First-principles data

When La₃PbO₆ (#148) is calculated with r2SCAN shifted to the HSE06 gap, the onset of direct absorption at 1 per μm is 3.10 eV, the computed onset above band gap is 0.18 eV, the onset of direct absorption at 10 per μm is 4.16 eV, the direct absorption at 589 nm is 0.00 per μm and the efficiency of an ideal solar cell 0.5 μm thick by direct absorption is 1.6 %.

We ran r2SCAN+rVV10 on Ba3SnS4 (Pmm2) and found that its formation energy is -1.9 eV/atom.

When ZnAu₂Pd (#123) is calculated with DFT (r2SCAN), the field gradient Vzz (Pd) is -5.16 ×10²¹ V/m², the field gradient's asymmetry (Pd) is 0.00, the quadrupole coupling size (Pd) is 82.3 MHz, the highest NQR line (Pd) is 24.7 MHz, the field gradient Vzz (Zn) is 1.06 ×10²¹ V/m² and the field gradient's asymmetry (Zn) is 0.00.

When TaCrLa₂N₅ (#4) is calculated with DFT (r2SCAN), the hole mass (at 6° from a) is 2.5 m_e, the hole mass (at 6° from the normal to the ab plane) is 5.5 m_e and the hole mass (along b) is 11 m_e.

We ran r2SCAN+U on TiRh₂CoO₆ (#146) and found that its mean electron effective mass is 2.50 m_e.

When Ti₄Sr₄O₁₁ (#25) is calculated with hybrid DFT (HSE06), the sizes of the largest moments within atomic spheres (Ti) is 0.26 μB.

We ran DFT (r2SCAN) on Rb₆Si₁₀O₂₃ (#38) and found that its electrons per atom (filled shells, Rb 4p) is 6.0, its band centre from the valence band top (filled shells, Rb 4p) is -8.73 eV, its electrons per atom (filled shells, Si 3p) is 0.9, its band centre from the valence band top (filled shells, Si 3p) is -4.94 eV, its electrons per atom (filled shells, O 2p) is 5.2 and its band centre from the valence band top (filled shells, O 2p) is -2.94 eV.

We ran DFT (r2SCAN) on C15 Os₂Np and found that its volume is 18 Å³/atom. As measured, it has a volume of 17.78 Å³/atom (diffraction).